First-principles data

DFT (PBEsol) run on Ge5Si9 [R3m], (10-10)-plane biaxial strain: -1% finished: mean atomic volume = 20.6 A^3/atom
DFT (PBEsol) run on ordered Sc0.5Al0.5N [R3m], under 1.5 GPa finished: mean atomic volume = 12.2 A^3/atom
PET-OMAD-S (machine-learned potential) run on ordered SnS0.5Se0.5 [R-3m], (10-10)-plane biaxial strain: -3% finished: mean atomic volume = 24.3 A^3/atom
Tersoff (force field) run on ordered Ge0.125Si0.875 [R3], (0001)-plane biaxial strain: -1.5% finished: mean atomic volume = 18.3 A^3/atom
DFT (r2SCAN) run on Ga4N3As [P3m1] finished: mean atomic volume = 13.8 A^3/atom
revPBE run on hexagonal-diamond Ge finished: mean atomic volume = 24.6 A^3/atom [measured: Ge (Fd-3m): volume 22.64 Å³/atom (298 K, diffraction)]
WC run on ordered Al0.5Ga0.5P [P-4m2] finished: mean atomic volume = 20.5 A^3/atom
DFT (PBE) run on IrNi3Ge2Si2 [Pm], (100)-plane biaxial strain: +1.5% finished: mean atomic volume = 13.9 A^3/atom
PBEsol+D3(BJ) run on Rb2Ca2AsSb [P4mm], (001)-plane biaxial strain: +0.5% finished: mean atomic volume = 34.9 A^3/atom
DFT (PBE) run on SnSi3O8 [P2/m] finished: mean atomic volume = 9.1 A^3/atom
SevenNet-0 (machine-learned potential) run on Ga3PAsSb [Cm] finished: mean atomic volume = 24.3 A^3/atom
DFT (PBEsol) run on LaAgOS [P3m1], uniaxial strain ∥ [1-100]: +2.4% finished: mean atomic volume = 21.4 A^3/atom [measured: unstrained LaAgOS (P4/nmm): volume 18.53 Å³/atom (diffraction)]